Within r2SCAN meta-GGA, BeS [Cc, no. 9] is found to have a heat of formation of -1.15 eV atom⁻¹. In the lab, BeS (zincblende, F-43m) shows a formation enthalpy of -56 kcal/mol (298.15 K, solution calorimetry).

PdTiCl6 [C2] was studied in r2SCAN meta-GGA, where its calculated direct band gap equals 1.36 eV.

Within r2SCAN meta-GGA, CaBiMgO2(AsO4) [Pnma, no. 62] is found to have a volume per atom of 14.2 Å3/atom.

CsCuTe [Cmcm] was studied in r2SCAN+rVV10, where its volume per atom equals 39.2 Å3/atom.

Within r2SCAN meta-GGA, WCoB [Pnma, no. 62] is found to have a bulk modulus K of 357 GPa.

HgC12F23 [P-1, no. 2] was studied in HSE06 hybrid DFT, where its calculated energy gap including spin-orbit interaction equals 5.23 eV.

Within r2SCANh, Zn7Be15Ga2Te24 [P1, no. 1] is found to have a volume per atom of 24.8 Å3/atom.

Within r2SCAN+rVV10, Al15VTe8S16 [Pc, no. 7] is found to have a modulus of rigidity of 22 GPa and an E of 54 GPa.

Within r2SCAN meta-GGA, the (113) surface of Ta3Be2Si [Cmcm] is found to have a vacuum work function of 4.68 eV.

Within r2SCAN meta-GGA, VCo3Si6 [P-4c2, no. 116] is found to have a heat of formation of -0.15 eV atom⁻¹.

Cs2Cd3S4 [P42/mcm, no. 132] was studied in r2SCAN+rVV10, where its mass density equals 4.68 g/cc and its cohesive energy (E_coh) equals 3.01 eV atom⁻¹.

Within r2SCAN+rVV10, the (10-2) face of P4O6 [P21/m, no. 11] is found to have a surface energy γ of 0.12 J m⁻².

Within r2SCAN meta-GGA, Zr4Ta4C7 [I4/mmm] is found to have a volume per atom of 12.7 Å3/atom.

Within r2SCAN+rVV10, VO2F·H2O [Pc, no. 7] is found to have a bulk modulus K of 38 GPa.

The (310) face of CdSc2Se4 [Fd-3m, no. 227] was studied in r2SCAN meta-GGA, where its surface energy γ equals 0.61 J m⁻².

Li5InO4 [Pbca, no. 61] was studied in HSE06 hybrid DFT, where its calculated direct band gap equals 4.23 eV and its mass density equals 3.48 g/cc.

GeSi8 [P21, no. 4] was studied in HSE06 hybrid DFT, where its calculated direct band gap equals 1.93 eV and its calculated energy gap including spin-orbit interaction equals 1.63 eV.

CaV3Sb4 [Fmmm, no. 69] was studied in DFT (PBEsol), where its modulus of rigidity equals 57 GPa and its E equals 139 GPa.

Within r2SCAN+U, GaNbWO6 [Cc, no. 9] is found to have a magnetic moment per atom of 0.00 μB per atom.

Within r2SCAN meta-GGA, KHf2N3 [I4/mmm] (species: K N2, start: crystal) (remark: the crystal is unstable) is found to have a mean energy to give off all its K as a solid of 0.86 eV per K atom and a mean reaction energy for full N2 release of 6.40 eV per molecule.

Sr5Ta4O15 [P-3m1, no. 164] was studied in r2SCAN+rVV10, where its calculated band gap E_g equals 3.51 eV. Measurements on it find a band gap of 4.75 eV (powder).

Within r2SCAN meta-GGA, Pt2Nb4N3 [R-3m, no. 166] is found to have a heat of formation of -1.00 eV atom⁻¹.

Ca2N3 [C2/m, no. 12] (no spin) was studied in r2SCAN meta-GGA, where its heat of formation equals -0.65 eV atom⁻¹.

Within r2SCAN meta-GGA, NiP2 [Pbca, no. 61] is found to have a modulus of rigidity of 111 GPa and an E of 270 GPa.

Within r2SCAN meta-GGA, Fe8GaGe2 [Immm] is found to have a volume per atom of 12.8 Å3/atom.

Within r2SCAN meta-GGA, AgCo3GeO8 [R-3m, no. 166] is found to have a mass density of 5.18 g/cc, an E_compound − E_competing phases of 73 meV per atom, a cohesive energy (E_coh) of 4.53 eV atom⁻¹ and a total DOS at the Fermi energy of 0.30 per eV per atom.

The (0001) face of CaMgCu2P2 [P-3m1, no. 164] was studied in r2SCAN+rVV10, where its vacuum work function equals 2.30 eV.

Within r2SCAN meta-GGA, the (010) face of Y2Au [Pnma, no. 62] is found to have a surface energy γ of 1.18 J m⁻².

Within r2SCAN+rVV10, Zn3BeSe4 [I-42m, no. 121] is found to have a mass density of 5.15 g/cc, an E_compound − E_competing phases of 8 meV per atom and a cohesive energy (E_coh) of 3.31 eV atom⁻¹.

Within r2SCAN meta-GGA, NbSbO5 [P-1, no. 2] is found to have a mass density of 5.89 g/cc, an E_compound − E_competing phases of -28 meV per atom and a cohesive energy (E_coh) of 5.49 eV atom⁻¹.

Within r2SCAN meta-GGA, Hf5Zr2N2 [C2/m, no. 12] is found to have a volume per atom of 18.2 Å3/atom.

La3ZnO6 [Cmc21, no. 36] was studied in r2SCAN meta-GGA, where its heat of formation equals -3.02 eV atom⁻¹.